{"compound": "rhombohedral KBiSTe", "space_group": "R3m", "method": "r2SCAN+D3(BJ)+SOC", "computed minimum direct band gap [eV]": 0.943}
{"compound": "monoclinic NaHClBr(010) slab", "space_group": "Cm", "system": "film thickness 8.8 Å", "method": "DFT-HSE06", "computed minimum direct band gap [eV]": 5.539}
{"compound": "tetragonal RbAlO2(110) slab", "space_group": "I-42d", "system": "film thickness 7.9 Å", "method": "DFT-r2SCAN", "computed minimum direct band gap [eV]": 3.532}
{"compound": "SnSi3", "space_group": "Imm2", "system": "(010) surface, 13.2 Å film, hydrogen-capped", "method": "N12-SX", "computed minimum direct band gap [eV]": 1.118}
{"compound": "hexagonal ZnIn2S4", "space_group": "P63mc", "method": "HSEsol", "computed minimum direct band gap [eV]": 1.089, "experiment": "band gap = 2.4 eV (hexagonal, powder, UV-vis diffuse reflectance)"}
{"compound": "monoclinic Sb6S3Se2Te4", "space_group": "Cm", "method": "HSE06+D3", "computed minimum direct band gap [eV]": 0.652}
{"compound": "orthorhombic HfGeO4(001) slab", "space_group": "P21212", "system": "film thickness 11.0 Å", "method": "DFT-HSE06", "computed minimum direct band gap [eV]": 3.407}
{"compound": "4H-GaSe", "system": "ultrathin sheet, 2-layer", "method": "HSE06@PBE", "computed minimum direct band gap [eV]": 2.382, "experiment": "GaSe (P63mc): band gap = 3.0 eV (film, 2 layers, 77 K, scanning tunnelling spectroscopy)"}
{"compound": "tetragonal In2SnSe(110) slab", "space_group": "I-42d", "system": "film thickness 4.5 Å", "method": "DFT (LDA)", "computed minimum direct band gap [eV]": 1.179}
{"compound": "BaZnTiSe4", "system": "(100) thin film, around 12 Å in thickness, indices relative to the ordered structure's axes, outermost Se exchanged for Te", "method": "HISS", "computed minimum direct band gap [eV]": 2.653}
{"compound": "monoclinic HPbOI", "space_group": "C2/m", "method": "HISS", "computed minimum direct band gap [eV]": 3.433}
{"compound": "monoclinic Li2TeS3(001) slab", "space_group": "P21/c", "system": "film thickness 11.5 Å", "method": "sX-LDA", "computed minimum direct band gap [eV]": 1.369, "experiment": "bulk Li2TeS3 (P21/c): band gap = 1.95 eV (powder, diffuse reflectance)"}
{"compound": "LiCaBi", "space_group": "Pnma", "system": "(100) surface, 11.5 Å film", "method": "DFT-HSE06", "computed minimum direct band gap [eV]": 0.897}
{"compound": "rhombohedral YInSe2(11-20) slab", "space_group": "R3m", "system": "film thickness 4.0 Å", "method": "DFT-PBEsol", "computed minimum direct band gap [eV]": 2.100}
{"compound": "orthorhombic BaH2TeO2F4(100) slab", "space_group": "Pmn21", "system": "film thickness 8.2 Å", "method": "PBEsol+D3(BJ)", "computed minimum direct band gap [eV]": 4.905, "experiment": "bulk BaH2TeO2F4 (Pmn21): optical gap = 5.9 eV"}
{"compound": "KF", "space_group": "Pm-3m", "system": "(110) surface, 9.0 Å film", "method": "DFT-r2SCAN", "remark": "doubtful", "computed minimum direct band gap [eV]": 5.474, "experiment": "bulk KF (rock salt, Fm-3m): band gap = 10.8 eV (mostly low-temperature values)"}
{"compound": "orthorhombic AgAlS2(100) slab", "space_group": "Pna21", "system": "film thickness 13.2 Å", "method": "DFT (LDA)", "computed minimum direct band gap [eV]": 1.716, "experiment": "bulk AgAlS2 (chalcopyrite, I-42d): band gap = 3.13 eV"}
{"compound": "tetragonal FrAuI2Cl", "space_group": "I4/mmm", "method": "DFT-r2SCAN", "computed minimum direct band gap [eV]": 0.783}
{"compound": "cubic LiCaCoH6", "space_group": "F-43m", "method": "DFT-HSE06", "computed minimum direct band gap [eV]": 4.510}
{"compound": "monoclinic LiTlCl4", "space_group": "C2/m", "method": "HISS", "computed minimum direct band gap [eV]": 4.095}
{"compound": "monoclinic Bi2Sb2Ga2Te9", "space_group": "C2/m", "system": "ultrathin sheet, 1 monolayer", "method": "rVV10", "computed minimum direct band gap [eV]": 0.345}
{"compound": "Cs2TiBr5I", "space_group": "I4mm", "system": "(100) surface, 11.5 Å film", "method": "DFT-HSE06", "computed minimum direct band gap [eV]": 2.432}
{"compound": "BaMgAsF", "system": "(100) thin film, ~11 Å thick, indexed on the ordered crystal's axes", "method": "DFT-r2SCAN", "computed minimum direct band gap [eV]": 1.723}
{"compound": "Ca2Cu2PAs", "space_group": "P-6m2", "method": "DFT-HSE06", "computed minimum direct band gap [eV]": 1.302}
{"compound": "trigonal In2S(10-10) slab", "space_group": "P31m", "system": "film thickness 17.1 Å", "method": "BEEF-vdW", "computed minimum direct band gap [eV]": 0.384}
{"compound": "Li2TlCl3", "system": "(010) thin film, around 8 Å in thickness, indices relative to the ordered structure's axes, outermost Tl exchanged for Rb", "method": "GW (G₀W₀@r2SCAN)", "remark": "doubtful", "computed minimum direct band gap [eV]": 7.391}
{"compound": "orthorhombic RbSrCl3(001) slab", "space_group": "Pnma", "system": "film thickness 11.4 Å", "method": "HISS", "computed minimum direct band gap [eV]": 6.517}
{"compound": "tetragonal Cd3Zn2SeTe4", "space_group": "I-4m2", "method": "DFT-HSE06", "computed minimum direct band gap [eV]": 1.576}
{"compound": "In2PAs", "space_group": "Pca21", "system": "(110) surface, 10.3 Å film", "method": "r2SCAN+rVV10", "computed minimum direct band gap [eV]": 0.410}
{"compound": "hexagonal LiBaP(11-20) slab", "space_group": "P63/mmc", "system": "film thickness 6.7 Å", "method": "HSEsol", "computed minimum direct band gap [eV]": 0.845}
{"compound": "hexagonal La2O3", "space_group": "P-3m1", "method": "HISS+SOC", "computed minimum direct band gap [eV]": 6.033, "experiment": "La2O3 (C-form, Ia-3): optical gap = 5.6 eV (film, onset of strong absorption, UV absorption edge)"}
{"compound": "tetragonal BaO2(100) slab", "space_group": "I4/mmm", "system": "film thickness 15.1 Å", "method": "DFT-PBEsol", "computed minimum direct band gap [eV]": 1.933}